[harmonic phonons in HSE06 (as a correction to r2SCAN's, with PBEsol+U's Born charges)] Mg4MnTiO8 in P2/m, #10: highest Γ-point phonon frequency without LO-TO splitting (HSE06) = 868 cm^-1, minimum phonon frequency ω_min from the HSE06 hybrid functional (negative if imaginary, otherwise 0) = -274 cm^-1, minimum Γ-point optical mode frequency with the HSE06 hybrid functional (imaginary modes negative) = -273 cm^-1, wavenumber of the softest cell-doubling phonon with the HSE06 hybrid functional (negative when imaginary) = -274 cm^-1, HSE06 phonon cutoff frequency ω_max = 875 cm^-1
[harmonic phonons in HSE06 (as a correction to r2SCAN's)] zinc orthostannate (Zn2SnO4) in R-3, #148: highest Γ-point phonon frequency without LO-TO splitting (HSE06) = 719 cm^-1, minimum phonon frequency ω_min from the HSE06 hybrid functional (negative if imaginary, otherwise 0) = -19 cm^-1, minimum Γ-point optical mode frequency with the HSE06 hybrid functional (imaginary modes negative) = -19 cm^-1, wavenumber of the softest cell-doubling phonon with the HSE06 hybrid functional (negative when imaginary) = -13 cm^-1, highest HSE06 phonon frequency = 739 cm^-1 [experimental value: Zn2SnO4 (inverse spinel, Fd-3m): highest zone-centre phonon = 667 cm⁻¹ (ceramic, 300 K, Raman spectroscopy)]
[harmonic phonons in HSE06 (as a correction to r2SCAN's)] KSrLaWO6 in P42/nnm: highest Γ-point phonon frequency without LO-TO splitting (HSE06) = 857 cm^-1, minimum phonon frequency ω_min from the HSE06 hybrid functional (negative if imaginary, otherwise 0) = -66 cm^-1, minimum Γ-point optical mode frequency with the HSE06 hybrid functional (imaginary modes negative) = -66 cm^-1, wavenumber of the softest cell-doubling phonon with the HSE06 hybrid functional (negative when imaginary) = -52 cm^-1, highest HSE06 phonon frequency = 857 cm^-1